Calculated properties

YN (yttrium mononitride) [P6_3/mmc], neutral Y vacancy (V_Y), 48-atom supercell / DFT (PBEsol) (remark: doubtful: the moment doesn't fit the electron count, so bands are partly filled on this k-mesh) / computed largest energy gap near the Fermi level 1.130 eV / computed energy of the lowest unoccupied state relative to the highest occupied state 0.000 eV [experiment: undoped YN (Fm-3m): band gap = 1.5 eV]
α-germanium(IV) nitride / HSE06@PBE / computed largest energy gap near the Fermi level 3.718 eV / computed energy of the lowest unoccupied state relative to the highest occupied state 3.718 eV
GeMg2O6Si [Cm] / TPSS / computed largest energy gap near the Fermi level 3.313 eV / computed energy of the lowest unoccupied state relative to the highest occupied state 3.313 eV
WZ aluminium arsenide / DFT (PBE) / computed largest energy gap near the Fermi level 1.698 eV / computed energy of the lowest unoccupied state relative to the highest occupied state 1.698 eV [experiment: AlAs (phase not stated): band gap = 2.2 eV (at 0 or 4 K)]
GeSiO4 [P21], neutral Si vacancy, 24-atom cell / HSE06@PBE (remark: doubtful) / computed largest energy gap near the Fermi level 2.443 eV
HfS4Sn [P3m1], As dopant on a S site (As_S) (site 4 of 4), with 6.25% arsenic / hybrid DFT (HSE06) / computed largest energy gap near the Fermi level 0.624 eV / computed energy of the lowest unoccupied state relative to the highest occupied state 0.000 eV
Pb2SeTe [P-1] / hybrid DFT (HSE06) / computed largest energy gap near the Fermi level 0.900 eV / computed energy of the lowest unoccupied state relative to the highest occupied state 0.900 eV [experiment: PbSe0.5Te0.5 (alloy, Fm-3m): band gap = 0.3 eV (300 K, optical gap)]
In5P4Sb [Cm] / r2SCAN0 / computed largest energy gap near the Fermi level 0.420 eV / computed energy of the lowest unoccupied state relative to the highest occupied state 0.420 eV
TaVO5 [Pnma], neutral V vacancy, 28-atom cell / hybrid DFT (HSE06) (remark: doubtful: the cell, or its vacuum, may be too small for this result) / computed largest energy gap near the Fermi level 2.646 eV / computed energy of the lowest unoccupied state relative to the highest occupied state 2.646 eV / maximum local spin moment 0.829 μ_B
rutile (titania), neutral Ti vacancy (V_Ti), 24-atom supercell / DFT (r2SCAN) / computed largest energy gap near the Fermi level 1.862 eV / computed energy of the lowest unoccupied state relative to the highest occupied state 0.000 eV [experiment: undoped TiO2 (rutile, P42/mnm): band gap = 3.0 eV (bulk)]
ScPO4 (scandium orthophosphate) [I-4], Pb dopant on a Sc site (Pb_Sc), on 1 of 4 sublattice sites / revPBE / computed largest energy gap near the Fermi level 3.896 eV / computed energy of the lowest unoccupied state relative to the highest occupied state 0.373 eV [experiment: undoped ScPO4 (I41/amd): band gap = 7.2 eV]
Ta2Br5Cl3 [Cm], neutral Br vacancy (site 2 of 3), 30-atom cell / hybrid DFT (HSE06) / computed largest energy gap near the Fermi level 1.000 eV / computed energy of the lowest unoccupied state relative to the highest occupied state 0.617 eV / net magnetic moment of the simulation cell (spin only) 1 μ_B / maximum local spin moment 0.326 μ_B